{"formula": "Ti₅VC₃", "sg": "No. 157", "xc": "SG4", "average volume per atom [Å^3/atom]": 12.5}
{"formula": "ZrInGa₂", "sg": "No. 119", "xc": "r2SCAN", "phonon-induced electrical resistivity parallel to the basal plane at room temperature [μΩ-cm]": 11.67, "c-axis resistivity due to electron-phonon scattering at room temperature [μΩ-cm]": 13.06, "dimensionless electron–phonon coupling λel-ph": 0.257, "300 K electron mean free path [nm]": 14.42}
{"formula": "V2CGa", "sg": "P63/mmc", "xc": "r2SCAN", "N(E) within ~0.2 eV of EF [states/eV per atom]": 0.564}
{"formula": "Ag2PbSiS2Se2", "sg": "C2", "xc": "PBEsol", "ρ [g/cc]": 6.128, "mean nearest-neighbour distance [angstrom]": 2.361, "cell parameter a [angstrom]": 10.37, "b [angstrom]": 6.709, "lattice parameter c [angstrom]": 6.697, "angle between the a and c axes of the conventional cell [deg]": 128.5}
{"formula": "Ta₂WSi₆", "sg": "No. 21", "xc": "SCAN+rVV10", "N(E) within ~0.2 eV of EF [states/eV per atom]": 0.268}
{"formula": "CdZn4SeTe4", "sg": "Imm2", "xc": "LDA", "electron effective mass m* [mₑ]": 0.08}
{"formula": "NiPtCuAl", "sg": "No. 47", "xc": "SevenNet-l3i5 (machine-learned potential)", "bulk elastic modulus [GPa]": 178}
{"formula": "Rb₂PdSe₂", "sg": "No. 71", "case": "on the lattice of Cs2PdSe2", "xc": "r2SCAN+D3(BJ)", "⟨ε∞⟩": 5.531, "mean long-wavelength refractive index": 2.352}
{"formula": "Fr₂Na₃Br₅", "sg": "No. 12", "xc": "r2SCAN", "remark": "doubtful", "hole effective mass (harmonic mean over directions) [mₑ]": 2.927}
{"formula": "GdIr₂Ga₂", "sg": "No. 139", "xc": "HSE06", "lowest optical phonon frequency at Γ (imaginary shown as negative) [cm⁻¹]": 79.86}
{"formula": "1T-tin(IV) sulfide", "case": "-0.8% biaxial strain in the (10-10) plane", "experiment": "unstrained SnS2 (P-3m1): highest zone-centre phonon = 339 cm⁻¹ (single crystal, room-temperature far-infrared reflectivity)", "xc": "LDA", "remark": "without LO-TO splitting", "highest-frequency Γ mode without LO–TO splitting [cm⁻¹]": 339}
{"formula": "PdSbAs", "sg": "No. 31", "xc": "PBEsol", "lowest optical phonon frequency at Γ (imaginary shown as negative) [cm⁻¹]": 78.70}